Ti6Ga2BC (space group C2/m) by DFT (LDA) (remark: doubtful: it includes the strain energy of another functional's geometry) -> mixing energy relative to Ti3GaC and Ti3GaB in the Cmcm structure 3.501 meV per atom
rhombohedral Hf2GaO (space group R3m, rhombohedral) by DFT-HSE06 -> volume 15.4 Å³/atom
full-Heusler Co2FeSi, -2.4% [001] uniaxial strain by DFT-r2SCAN -> average DOS within approximately ±0.2 eV of the Fermi level 0.194 states/eV per atom, ⟨vF⟩ 8.346 10⁵ m/s, spin polarisation near the Fermi level 46.39 %, maximum local spin moment 3.122 μ_B, strain energy 4.878 meV per atom, applied uniaxial stress (σ > 0 for tension) -5.966 GPa [measured: unstrained Co2FeSi (L2_1 full Heusler, Fm-3m): ordered moment 2.6 μB (for Fe, 300 K, XMCD at L2)]
Y3CuZrS7 (space group P63mc) by DFT-PBEsol -> CBM effective mass 0.55 m_0
rhombohedral SrAlGaB2O7 (space group R3, rhombohedral), -1.5% (0001) biaxial strain by DFT-r2SCAN -> lowest ω_opt(Γ) (< 0 if imaginary) -40.81 cm-1
monoclinic Ca2VN3 (space group C2/c, monoclinic) by HSEsol -> calculated band gap 1.33 eV
tetragonal Sc4TiO4 (space group I4/m, tetragonal) by DFT-HSE06 (remark: doubtful: it includes the strain energy of another functional's geometry) -> formation enthalpy -2.57 eV per atom
orthorhombic HfMoGa (space group Imma, orthorhombic) by DFT-r2SCAN -> ρ(300 K) 29.1 μΩ cm
MgSn3 (space group I4/mmm) by DFT-PBEsol -> formation enthalpy -0.08 eV per atom
rhombohedral PbSi4C5 (space group R3m, rhombohedral) by PET-OMat-S+D3(BJ) (machine-learned potential) -> formation enthalpy 0.21 eV per atom
ZnGa2SeS3 (space group Cm) by HISS+SOC -> harmonic mean of the directional hole effective masses 0.459 m_0, arithmetic mean of the Voigt and Reuss shear moduli 32.27 GPa, Hill Young's modulus EH 80.49 GPa, highest Γ-point phonon frequency of the simulation cell 370.9 cm-1, mixing energy relative to ZnGa2Se4 and ZnGa2S4 in the I-42m structure 4.604 meV per atom, Poisson's ratio νH in the Hill approximation 0.247
tetragonal Ta3Cu (space group P4/mmm, tetragonal) by DFT-HSE06 -> volume 16.6 Å³/atom
monoclinic Ba2GeSe4 (space group P2_1/m, monoclinic) by DD-r2SCANH -> calculated direct band gap 2.988 eV
orthorhombic Ti2MoAl3 (space group Cmmm, orthorhombic) by DFT-PBEsol -> volume 15.4 Å³/atom
rhombohedral MgAgBr3 (space group R-3, rhombohedral) by PBEsol+D3(BJ) -> harmonic mean of the directional hole effective masses 1.197 m_0
orthorhombic HfTaSi (space group Ima2, orthorhombic) by DFT-HSE06 -> calculated band gap 0.00 eV
CsRbHfCl6 (space group F-43m) by SG4 (remark: doubtful) -> CBM effective mass 1.95 m_0
CsAg2TlCl4 (space group P2/m) by DFT-r2SCAN -> volume 28.0 Å³/atom
LaRh2NiB (space group P4/mmm) by DFT (LDA) -> formation enthalpy -0.60 eV per atom
tetragonal Nb2OsNiSn2 (space group I-42d, tetragonal) by DFT-PBEsol (remark: without LO-TO splitting) -> top zone-centre optical mode 253 cm-1
orthorhombic Tl3VO4 (space group Imm2, orthorhombic) by DFT-r2SCAN (remark: without LO-TO splitting) -> top zone-centre optical mode 833 cm-1
PbSi5C4Ge2 (space group P3m1) by SevenNet-0 (machine-learned potential) (remark: doubtful: it relaxed to a cell whose proportions differ from the given one's by over 8%) -> formation enthalpy 0.35 eV per atom
hexagonal CaO (space group P6_3/mmc, hexagonal), (0001) biaxial strain, ε∥ = +1.5%, ε⊥ = 0 by DFT-r2SCAN (remark: without LO-TO splitting) -> top zone-centre optical mode 521 cm-1 [measured: unstrained CaO (Fm-3m): highest zone-centre phonon 295 cm⁻¹ (infrared dielectric response)]
trigonal Rb2LiAlF6 (space group P-3m1, trigonal), -3% (11-20) biaxial strain by DFT-HSE06 -> calculated band gap 9.41 eV